First-principles data

LaNi2S4 in I41/a, spins alternating (001) planes
functional: PBEsol
calculated band gap: 0.00 eV

Fe2Pt in P-3m1, under 20 GPa pressure
functional: r2SCAN-L
magnetic moment: 2.03 μB/atom

Ti2TaMoRh2 in P4mm, on the lattice of Ti2TaMoCu2
functional: BLYP
density of states within about 0.2 eV of the Fermi level: 1.006 states/eV per atom

MnCu14Al in P4/mmm
functional: r²SCAN
volume: 11.8 Å³/atom

C2N2S3 in Pnma, fixed C2N2Se3 cell
functional: r2SCAN+D3(BJ)
lowest optical phonon at the zone centre (negative if imaginary): 32.25 cm⁻¹

RuIr3 in Pm-3m
functional: r²SCAN
volume: 14.1 Å³/atom

CaSn2Te3 in P-3m1, under biaxial strain of +1% in the (0001) plane
functional: LDA
electron effective mass: 0.15 m_e

Hf4ZrTi3O4 in Cm, under biaxial strain of +1.6% in the (010) plane, other dimensions fixed
functional: TM
density of states within about 0.4 eV of the Fermi level: 0.358 states/eV per atom

LuFeGe2 in Cmcm, fixed YFeGe2 cell
functional: PBEsol
density of states within about 0.2 eV of the Fermi level: 0.850 states/eV per atom

Cd3Hg2Se4Te in Imm2
functional: HSE06
calculated smallest direct gap: 0.620 eV
hole mass (harmonic mean over directions): 0.162 m_e

TaW2Mo13 in P4/mmm
functional: HSE06
volume: 15.6 Å³/atom

C2H9N5S7 in P-1
functional: rVV10
volume: 13.3 Å³/atom

Zn2SbTi3O8 in R-3m, fixed Zn2SbNi3O8 cell
functional: PBEsol
elastic constant C33: 383.5 GPa
elastic constant C44: 35.09 GPa
Poisson's ratio (Hill average): 0.417
longitudinal speed of sound in a polycrystal: 6.995 km/s
transverse speed of sound in a polycrystal: 2.637 km/s
elastic Debye temperature: 406.0 K

In6PAs5 in R3
functional: GFN1-xTB (tight binding)
lowest optical phonon at the zone centre (negative if imaginary): 20.33 cm⁻¹

CsPbH in P21/m, fixed CsSnH cell
functional: PET-MAD-S 1.6 (machine-learned potential)
shear modulus (Hill average): 7.55 GPa
Young's modulus (Hill average): 18.94 GPa
Poisson's ratio (Hill average): 0.255
longitudinal speed of sound in a polycrystal: 2.040 km/s
transverse speed of sound in a polycrystal: 1.170 km/s
elastic Debye temperature: 119.2 K

Lu8O8H7F in R3m, under 10 GPa pressure
functional: HSE06
lattice constant a: 7.242 Å
lattice constant c: 17.66 Å
density: 9.648 g/cm³
mean distance to the nearest neighbour: 2.153 Å
shortest distance from H to its first shell of neighbours: 2.155 Å
longest distance from H to its first shell of neighbours: 2.572 Å

MoW3S7Te in P3m1
functional: HSE06+D3(BJ)
volume: 17.4 Å³/atom

Zn5CdSiO8 in Immm
functional: r²SCAN
calculated band gap: 1.30 eV

Ag6Si in R-3m
functional: HSEsol
density of states within about 0.2 eV of the Fermi level: 0.226 states/eV per atom

CuCoSnS4 in Imma
functional: HSE06
calculated band gap: 1.40 eV

Au3Cu in Pmmn, under biaxial strain of -0.8% in the (001) plane
functional: EAM (force field)
volume: 15.2 Å³/atom
experimental value: unstrained Au3Cu (Pm-3m): volume 15.58 Å³/atom (diffraction)

Mg2GaN in R-3m
functional: PET-OMat-S (machine-learned potential)
formation energy: -0.47 eV/atom

Sr2IrPt3Al4 in P-4m2
functional: PBEsol
density of states within about 0.2 eV of the Fermi level: 0.428 states/eV per atom
shear modulus (Hill average): 41.00 GPa
Young's modulus (Hill average): 109.6 GPa
elastic constant C11: 159.8 GPa
elastic constant C12: 82.76 GPa
elastic constant C13: 91.48 GPa

NaFeF6 in R-3
functional: vdW-DF-cx
calculated band gap: 1.37 eV

Ti2V3Cu in R-3m
functional: PBEsol
elastic constant C33: 311.1 GPa
elastic constant C44: 78.29 GPa
Poisson's ratio (Hill average): 0.304
longitudinal speed of sound in a polycrystal: 6.544 km/s
transverse speed of sound in a polycrystal: 3.472 km/s
elastic Debye temperature: 479.2 K

Rb2InGaAs2O in Cm
functional: HSE06
shortest distance from Rb to its first shell of neighbours: 3.089 Å
longest distance from Rb to its first shell of neighbours: 3.124 Å

Cs2PtBr6 in Fm-3m, on the lattice of Cs2NpBr6
functional: HSE06
calculated band gap: 2.58 eV
experimental value: unstrained Cs2PtBr6 (Fm-3m): optical gap 1.88 eV (powder)

WMoP2Sb2 in Cm, under biaxial strain of +1.2% in the (001) plane
functional: SCAN
density of states within about 0.2 eV of the Fermi level: 0.198 states/eV per atom

RhCu4Al5 in C2/m, under biaxial strain of +3% in the (010) plane
functional: r²SCAN
volume: 14.5 Å³/atom

BaCuAsF in P4/nmm
functional: BLYP
calculated band gap: 0.00 eV

Hf2Ge in I4/mcm, uniaxial [110] strain of -3%
functional: r2SCAN+D3(BJ)+SOC
remark: doubtful
density of states within about 0.2 eV of the Fermi level: 0.361 states/eV per atom

In2Se in P63/mmc
functional: PBEsol
density of states within about 0.2 eV of the Fermi level: 0.335 states/eV per atom
energy relative to the Pnnm structure: -41.70 meV/atom